SnCrF$_5$ in Immm, no. 71 by r2SCAN+U => volume 15.8 Å³ per atom
U$_2$ScLi$_3$S$_6$ in C2/m, no. 12 by r2SCAN => volume 20.4 Å³ per atom
Au$_2$Ag$_3$Sr$_2$ in C2/m, no. 12 by r2SCAN => volume 23.8 Å³ per atom
InCdCsBr$_6$ in P312, no. 149 by r2SCAN+rVV10 => volume 38.3 Å³ per atom
NaHgCdF6 in Pc by r2SCAN => volume 13.5 Å³ per atom
VPt$_2$S$_6$ in P-1, no. 2 by r2SCAN+rVV10 => volume 19.4 Å³ per atom
La$_3$O$_2$N in Fddd, no. 70 by r2SCAN => volume 17.5 Å³ per atom
ZnIr$_3$Y$_2$Si$_4$ in P-4m2, no. 115 by r2SCAN => volume 16.8 Å³ per atom
NiMg$_3$Sc$_4$ in P4/mmm, no. 123 by r2SCAN => volume 21.4 Å³ per atom
C$_{12}$H$_{30}$IKN$_6$O$_6$ in R-3, no. 148 by r2SCAN+rVV10 => volume 9.2 Å³ per atom
silver bismuthate in C2/m, no. 12 by r2SCAN => volume 15.3 Å³ per atom [observed: AgBiO3 (R-3): volume 14.81 Å³/atom (diffraction)]
CdBaSbCl in P4/nmm, no. 129 by r2SCAN+rVV10 => volume 29.8 Å³ per atom